Computed values

- HfZr7C6N2 (space group C2/m): r2SCAN+rVV10 density of states within about 0.4 eV of the Fermi energy 0.175 states/eV per atom
- RhCo2 (space group P-3m1), (11-20)-oriented surface, d_slab = 5.2 Å: GGA-PBE density of states within about 0.2 eV of the Fermi energy 1.174 states/eV per atom, spin polarisation of the electronic states near the Fermi level -59.42 %, largest local magnetic moment (spin contribution) 1.950 μB
- BN (space group P-6m2), sheet, 4 layers: LDA calculated lowest direct band-gap energy E_dir 4.272 eV; vs measured: BN (hexagonal (h-BN), P63/mmc): smallest direct gap 6.45 eV (film, doped, 300 K, photocurrent excitation spectroscopy)
- PdAu (space group R-3m), (11-20) surface, 7.2 Å film: SevenNet-l3i5 (machine-learned potential) E_surf 1.3 J/m2
- tetragonal YOF (space group P4/nmm): r²SCAN atomic volume 13 Å³/atom; vs measured: YOF (R-3m): volume 13.10 Å³/atom (diffraction)
- Zr10Al6O (space group P-31m), neutral Zr-site vacancy (V_Zr) (site 3 of 3), supercell size: 34 atoms, reference: pure elements: GGA-PBE formation energy 2.1 eV
- NiCdSn2 (space group P-3m1), (10-10)-oriented surface, d_slab = 3.7 Å: GGA-PBEsol E_surf 0.8 J/m2
- Al2O3 (space group R3m), (11-20)-oriented surface, d_slab = 4.5 Å: HSE06@PBE calculated energy band gap 4.6 eV; vs measured: bulk Al2O3 (phase not stated): band gap 8.7 eV (approximate value)
- cristobalite SiO2 (space group P4_12_12), substitutional Ge on the Si site (Ge_Si), 1 in every 8 substituted: GGA-PBEsol (remark: doubtful) average bond length at the dopant site (4 nearest neighbors) 1.755 Å, ΔV/V (per-atom volumes) -0.345 %
- SnBeS2 (space group Cm), two-dimensional crystal, N = 4 layers: PBE+D3 (remark: doubtful) ionization potential (IP) 5.9 eV
- CsCl-type CsH (space group Pm-3m): r²SCAN (remark: doubtful: it includes the strain energy of another functional's geometry) formation enthalpy -0.2 eV atom⁻¹; vs measured: CsH (Fm-3m): formation enthalpy -13.48 kcal/mol (298 K, dissociation pressure)
- Chevrel-phase LaMo6S8, neutral Mo-site vacancy (V_Mo), supercell of 30 atoms: r²SCAN mean radial displacement of the defect's first coordination shell (positive outward) -0.024 Å, maximum displacement of a host atom from its unrelaxed position 0.113 Å
- pyrochlore La2Hf2O7: r²SCAN (remark: doubtful: it includes the strain energy of another functional's geometry) formation enthalpy -4.0 eV atom⁻¹
- Sn2S2SeTe (space group P3m1), neutral Se vacancy, 24-atom cell: PBE+D3(BJ) mean radial displacement of the defect's first coordination shell (positive outward) 0.002 Å, maximum displacement of a host atom from its unrelaxed position 0.575 Å
- rhombohedral Ni3S2, (0001)-oriented surface, d_slab = 7.0 Å: r²SCAN (remark: doubtful: it includes the strain energy of another functional's geometry) E_surf 1.4 J/m2
- PbSi2Ge3 (space group Imm2), substitutional As on the Ge site (As_Ge) (next to 2 Pb and 2 Si), 3.7% As-doped: GGA-PBEsol density of states within about 0.4 eV of the Fermi energy 0.129 states/eV per atom